When rhombohedral CuNiSn$_{4}$ in #166 is calculated with DFT-LDA, the wavenumber of the lowest-lying optical phonon at the Brillouin zone centre (negative if imaginary) is 67.03 cm⁻¹.

When tetragonal Li$_{2}$InGaO$_{4}$ in #82 is calculated with r2SCAN meta-GGA, the wavenumber of the lowest-lying optical phonon at the Brillouin zone centre (negative if imaginary) is 157.2 cm⁻¹.

We ran SCAN+rVV10 on Cs2AcLaSeS3 in Pm and found that its V/N is 34.3 A^3/atom.

We ran HSE06 hybrid DFT on monoclinic Mg$_{2}$CdZnSe$_{3}$S in #8 (remark: doubtful: it includes the strain energy of another functional's geometry) and found that its mixing enthalpy with respect to Cm Mg$_{2}$CdZnSe$_{4}$ and Cm Mg$_{2}$CdZnS$_{4}$ is -6.627 meV/atom.

We ran rVV10 on trigonal Zr$_{2}$Pt$_{2}$Se$_{7}$Te in #156 ([1$\bar{1}$00] axis strained uniaxially by +1.5%) and found that its N(E) within ~0.4 eV of E$_{F}$ is 0.313 states/eV per atom, its energy relative to the unstrained structure is 1.674 meV/atom and its stress along the uniaxial loading direction (positive for tension) is 1.449 GPa.

When cubic Ag$_{2}$Al in #225 is calculated with r2SCAN meta-GGA, the second-order elastic constant C$_{44}$ is 14.05 GPa, the polycrystalline Poisson's ratio ν (Hill average) is 0.430, the polycrystalline P-wave velocity is 3.715 km/s, the shear sound speed (polycrystalline) is 1.305 km/s and the Debye characteristic temperature from elastic data is 165.7 K.

We ran GGA-PBEsol on KLiCdO2 in P3m1 and found that its V/N is 14.3 A^3/atom.

When VWS2Te2 in P3m1 is calculated with r2SCAN+rVV10, the N(E) within ~0.2 eV of E$_{F}$ is 0.174 states/eV per atom, the spin polarisation near the Fermi level is 17.77 % and the largest atomic spin magnetic moment is 1.022 μ_B.

We ran GGA-PBEsol on cubic Sc$_{3}$Zr in #221 (remark: doubtful) and found that its ⟨v$_{F}$⟩ is 2.008 10⁵ m/s.

We ran HISS on tetragonal SrLa$_{2}$Te$_{2}$F$_{4}$ in #139 and found that its calculated band gap is 1.64 eV.

We ran optB88-vdW on triclinic ScO$_{2}$ in #2 and found that its V/N is 11.1 A^3/atom.

We ran MACE-MPA-0 (machine-learned potential) on Ca2AuPd in P4/mmm and found that its bulk modulus B$_{0}$ is 52 GPa.

When trigonal RaMgBiH in #156 is calculated with PET-MAD-S 1.6 (machine-learned potential), the G$_{VRH}$ is 14.83 GPa, the Young's modulus E in the Hill approximation is 38.95 GPa, the second-order elastic constant C$_{11}$ is 61.43 GPa, the second-order elastic constant C$_{12}$ is 24.86 GPa, the second-order elastic constant C$_{13}$ is 25.05 GPa and the second-order elastic constant C$_{33}$ is 43.58 GPa.

We ran HSE06 hybrid DFT on YMn2Si2 in Fmmm and found that its N(E) within ~0.4 eV of E$_{F}$ is 0.258 states/eV per atom, its spin polarisation near the Fermi level is -26.93 % and its largest atomic spin magnetic moment is 4.070 μ_B. In experiments on YMn2Si2 (I4/mmm), the ordered moment is 2.4 μB (for Mn).

When tetragonal CuHg$_{2}$InSe$_{4}$ in #82 is calculated with r2SCAN meta-GGA, the V/N is 26.9 A^3/atom.

When orthorhombic ordered In$_{0.5}$Ga$_{0.5}$As in #25 is calculated with PET-MAD-S 1.6 (machine-learned potential), the V/N is 21.0 A^3/atom.

When CaLu2Au3 in P4/mmm is calculated with GGA-PBEsol, the N(E) within ~0.2 eV of E$_{F}$ is 0.584 states/eV per atom, the G$_{VRH}$ is 26.09 GPa, the Young's modulus E in the Hill approximation is 70.78 GPa, the second-order elastic constant C$_{11}$ is 99.08 GPa, the second-order elastic constant C$_{12}$ is 75.99 GPa and the second-order elastic constant C$_{13}$ is 66.95 GPa.

We ran DFT-LDA on LaZnAl3 in I-4m2 (on the lattice of LaZnGa3) and found that its N(E) within ~0.2 eV of E$_{F}$ is 0.252 states/eV per atom.

We ran r2SCAN meta-GGA on monoclinic Zn$_{2}$TiO$_{4}$ in #12 and found that its calculated minimum vertical band gap is 2.752 eV. In experiments on Zn2TiO4 (cubic inverse spinel, Fd-3m), the optical gap is 3.44 eV (direct Tauc plot, phase assigned within multiphase powder, diffuse reflectance Tauc plot).

When monoclinic Cu$_{2}$HgSnSTe$_{2}$Se in #8 is calculated with MS-PBEl, the N(E) within ~0.2 eV of E$_{F}$ is 0.094 states/eV per atom.

We ran r2SCAN+SOC on Sn4AsI2Br3 in C2/m (remark: doubtful: it includes the strain energy of another functional's geometry) and found that its formation enthalpy is -0.58 eV atom⁻¹.

When hexagonal ZrMgSi in #187 is calculated with GGA-PBEsol, the wavenumber of the lowest-lying optical phonon at the Brillouin zone centre (negative if imaginary) is 44.98 cm⁻¹.

We ran r2SCAN+rVV10 on hexagonal RuNi$_{2}$Cu in #187 ([1$\bar{1}$00] axis strained uniaxially by -1.5%) and found that its V/N is 11.5 A^3/atom.

When tetragonal YSi$_{2}$TaO$_{8}$ in #82 is calculated with GGA-PBEsol, the static k value is 16.4.

When cubic ScAgCuIn in #216 ((001)-plane biaxial strain: +2%) is calculated with HSE06 hybrid DFT, the calculated band gap is 0.00 eV.

When tetragonal MgHgSnPbP$_{4}$ in #82 is calculated with PBEsol+D3(BJ), the mixing enthalpy with respect to I$\bar{4}$ MgHgSn$_{2}$P$_{4}$ and I$\bar{4}$ MgHgPb$_{2}$P$_{4}$ is 0.255 meV/atom.

When cubic ordered Mg$_{0.25}$Cd$_{0.75}$S in #215 is calculated with HSE06 hybrid DFT, the calculated band gap is 2.68 eV.

We ran PET-OMAD-S+D3(BJ) (machine-learned potential) on HfZrTiS6 in Cm and found that its wavenumber of the lowest-lying optical phonon at the Brillouin zone centre (negative if imaginary) is 61.90 cm⁻¹.

When hexagonal Ba$_{3}$BPO$_{3}$ in #194 is calculated with PBEsol+D3(BJ) (remark: doubtful: it includes the strain energy of another functional's geometry), the formation enthalpy is -2.33 eV atom⁻¹.

When tetragonal PtS ((110)-plane biaxial strain: -0.8%) is calculated with GGA-PBEsol, the V/N is 18.3 A^3/atom. When unstrained PtS (P42/mmc) is measured, the volume is 18.36 Å³/atom (diffraction).

We ran r2SCAN meta-GGA on tetragonal Fr$_{3}$LuF$_{6}$ in #87 and found that its CBM effective mass is 0.40 m0.

When tetragonal YScCu$_{6}$ in #123 is calculated with HSE06 hybrid DFT, the N(E) within ~0.2 eV of E$_{F}$ is 0.426 states/eV per atom, the G$_{VRH}$ is 6.57 GPa, the Young's modulus E in the Hill approximation is 19.24 GPa, the second-order elastic constant C$_{11}$ is 115.0 GPa, the second-order elastic constant C$_{12}$ is 61.14 GPa and the second-order elastic constant C$_{13}$ is 89.32 GPa.